Within MACE-MPA-0 (machine-learned potential), La3Y3Zn3Al2Ga (No. 44) is found to have a volume of 25.1 Å³ per atom.
Within r2SCAN-L, TiPtSi (No. 186) is found to have a volume of 15.5 Å³ per atom.
Within BEEF-vdW, Sc3Co6ZnIn2 (No. 12) is found to have a volume of 14.6 Å³ per atom.
Within DFT (LDA), Ta2NbAsP2 (No. 9) is found to have a volume of 15.8 Å³ per atom.
Within DFT-r2SCAN, KAu2P2 (No. 139) is found to have a volume of 19.8 Å³ per atom.
When YNbO4 (C2/c) at ambient pressure is measured, the volume is 12.36 Å³/atom (diffraction). Within PET-OMAD-S (machine-learned potential), YNbO4 (P2/c) (at 5 GPa) is found to have a volume of 11.7 Å³ per atom.
Rb3ClBr2 (No. 164) was studied in DFT-HSE06, where its volume equals 40.5 Å³ per atom.
CdZn3Se3Te (Pmm2) (+2.4% uniaxial strain along [010]) was studied in DFT-PBEsol, where its volume equals 25.3 Å³ per atom.
MgMoRh2 (No. 65) was studied in DFT-PBEsol, where its volume equals 14.5 Å³ per atom.
CsLiZrF6 (No. 149) was studied in SevenNet-0 (machine-learned potential), where its volume equals 19.5 Å³ per atom.
Experimentally, YInO3 (P63cm) has a volume of 13.86 Å³/atom (diffraction). orthorhombic perovskite YInO3 was studied in PET-MAD-S 1.6+D3(BJ) (machine-learned potential), where its volume equals 12.8 Å³ per atom.
Within BEEF-vdW, CaLuSe2 (No. 166) is found to have a volume of 24.6 Å³ per atom.
Within DFT-PBEsol, CoCu2 (No. 12) is found to have a volume of 11.1 Å³ per atom.
Within DFT-r2SCAN, SnSi3 (P-6m2) (-0.5% uniaxial strain along [0001]) is found to have a volume of 23.4 Å³ per atom.
Experiment gives unstrained GaN (P63mc) a volume of 11.52 Å³/atom (diffraction). rock-salt GaN (Fm-3m) (+1.5% biaxial strain in the (110) plane) was studied in DFT-PBEsol, where its volume equals 9.6 Å³ per atom.
Within PET-OMAD-S (machine-learned potential), Ca2LaSe3 (No. 12) is found to have a volume of 26.0 Å³ per atom.
Cd2HgBe2S5 (No. 160) was studied in DFT-r2SCAN, where its volume equals 20.8 Å³ per atom.
In experiments on CaAgP (P-62m), the volume is 19.93 Å³/atom (diffraction). Within DFT-r2SCAN, CaAgP (No. 194) is found to have a volume of 20.8 Å³ per atom.
Within PET-OMat-S+D3(BJ) (machine-learned potential), BSb (No. 186) is found to have a volume of 17.8 Å³ per atom.
HfZrN2 (R-3m) was studied in DFT-PBEsol, where its volume equals 11.6 Å³ per atom.
Within PET-OMAD-S (machine-learned potential), GaAl2P3 (No. 71) is found to have a volume of 16.1 Å³ per atom.
Cs3ClBr2 (No. 71) was studied in DFT-HSE06, where its volume equals 47.6 Å³ per atom.
Within r2SCAN+rVV10, ScNiF6 (No. 148) is found to have a volume of 12.3 Å³ per atom.
Within DFT-PBEsol, SrYF5 (No. 2) is found to have a volume of 16.7 Å³ per atom.